Computed values

With vdW-DF3-opt2, we obtain for hexagonal Mo5Ge3 (P63/mcm) a net magnetization of 0.00 μB per atom.

With B3LYP, we obtain for fcc palladium a net magnetization of 0.45 μB per atom.

Calculations on full-Heusler Mn2VAl with DFT-LDA yield a net magnetization of 0.48 μB per atom. Experimentally, it has a saturation moment per atom of 0.485 μB (L21, 5 K).

Calculations on Ca3Cr2Si3O12 garnet with PBE0 (remark: in its own antiferromagnetic order) yield a net magnetization of 0.00 μB per atom.

Calculations on cubic GdIr2 (Fd-3m) with HSE06+D3 yield a net magnetization of 2.36 μB per atom. As measured, it has a saturation moment per atom of 2.3 μB (MgCu2 type, 0 K).

Calculations on β-pyrochlore CsOs2O6 with PBE0 (remark: in its own antiferromagnetic order) yield a net magnetization of 0.00 μB per atom.

Calculations on tetragonal Sc2Co (I4/mcm) with r2SCANh (remark: in its own antiferromagnetic order) yield a net magnetization of 0.00 μB per atom.

With rev-vdW-DF2, we obtain for rutile nickel(II) fluoride (remark: in its own antiferromagnetic order) a net magnetization of 0.00 μB per atom.

Calculations on CdCl2-type nickel(II) iodide with revPBE+D3 (remark: D3 may have made this false; in its own antiferromagnetic order) yield a net magnetization of 0.00 μB per atom.

With revPBE, we obtain for double perovskite barium nickel tungstate (remark: in its own antiferromagnetic order) a net magnetization of 0.00 μB per atom.

With HSEsol, we obtain for V2GeC MAX phase a net magnetization of 0.00 μB per atom.

With optB88-vdW, we obtain for monoclinic NaCeP2Se6 (P21/c) a net magnetization of 0.10 μB per atom.

With HSE06+D3, we obtain for orthorhombic Rh2Si (Pnma) a net magnetization of 0.11 μB per atom.

With DFT (PBE), we obtain for h-lutetium manganite (P63cm) a net magnetization of 0.27 μB per atom.

Calculations on nine-layer rhombohedral barium ruthenate with revPBE yield a net magnetization of 0.00 μB per atom. Measurements on BaRuO3 (3C cubic perovskite, Pm-3m) find a saturation moment per atom of 0.16 μB.

With DFT-LDA, we obtain for cubic Laves phase GdFe2 a net magnetization of 1.44 μB per atom. Experiment gives GdFe2 (Fd-3m) a saturation moment per atom of 1.2 μB (C15 Laves (MgCu2 type)).

With BEEF-vdW, we obtain for cubic YIG (Ia-3d) a net magnetization of 0.25 μB per atom. Experimentally, it has a saturation moment per atom of 0.248 μB (garnet, magnetisation versus temperature).

Calculations on orthorhombic molybdenum tribromide (Pmmn) with PBE+U (remark: in its own antiferromagnetic order) yield a net magnetization of 0.00 μB per atom.

With r2SCAN+rVV10, we obtain for Ru2MnGe (Fm-3m) (remark: in its own antiferromagnetic order) a net magnetization of 0.00 μB per atom.

With BEEF-vdW, we obtain for tetragonal copper iron selenide (P-42m) (remark: in its own antiferromagnetic order) a net magnetization of 0.00 μB per atom.

Calculations on rhombohedral Ce15B8N25 (R-3c) with HSE06 hybrid DFT yield a net magnetization of 0.19 μB per atom.

Calculations on cubic EuRu4Sb12 (Im-3) with PBE+D3 yield a net magnetization of 0.38 μB per atom. Experiment gives EuRu4Sb12 (Im-3) a saturation moment per atom of 0.429 μB (filled skutterudite, single crystal, printed per Eu).

Calculations on spinel ZnCr2S4 (Fd-3m) with HSEsol yield a net magnetization of 0.86 μB per atom. In the lab, ZnCr2S4 (Fd-3m) shows a saturation moment per atom of 0.8571 μB (single crystal, in a saturating field, 1.5 K, pulsed-field magnetisation).

With PBE0, we obtain for cubic trinickel tetrasulfide (Fd-3m) a net magnetization of 0.00 μB per atom.